DFT results

## PbCdSn2Se4 (space group Pmmm, No. 47), +3.38% shear strain between [100] and [010]
r²SCAN results
E_strained − E_unstrained: 1.435 meV per atom
τ: 0.538 GPa

## K2GaBiO4 (space group P2/m, No. 10)
HSE results
mean bond length between the Bi site and its 6 nearest neighbours: 2.360 Å

## 4Hb-tantalum disulfide, -0.75% biaxial strain in the (11-20) plane
r2SCAN+D3(BJ) results
cell volume per atom: 18.9 Å^3/atom
experiment: unstrained TaS2 (Fmm2): volume = 35.06 Å³/atom (diffraction)

## CaInAsO (space group P6_3mc, No. 186)
HSE results
calculated energy band gap: 1.59 eV

## Sc2Al2BiSb (space group I4mm, No. 107)
PET-OMat-S (machine-learned potential) results
lowest q = 0 optical phonon frequency ν_opt (minus sign if imaginary): 59.76 cm^-1

## Ca2Hf3O8 (space group C2/m), +0.75% shear strain between [100] and [010]
MACE-MPA-0 (machine-learned potential) results
E_strained − E_unstrained: 0.077 meV per atom
τ: 0.229 GPa

## NiAs2 (space group C2/c)
PET-OMAD-S (machine-learned potential) results
G_Hill: 44.23 GPa
Young's modulus (Voigt–Reuss–Hill average): 112.6 GPa
ν (Hill average): 0.273
polycrystalline longitudinal sound velocity: 4.578 km/s
shear sound speed (polycrystalline): 2.558 km/s
Debye temperature derived from elastic moduli: 329.2 K

## ordered W0.5Mo0.5Si2 (space group P4/nmm, No. 129)
HSE results
N(E) within ~0.4 eV of E_F: 0.055 states/eV per atom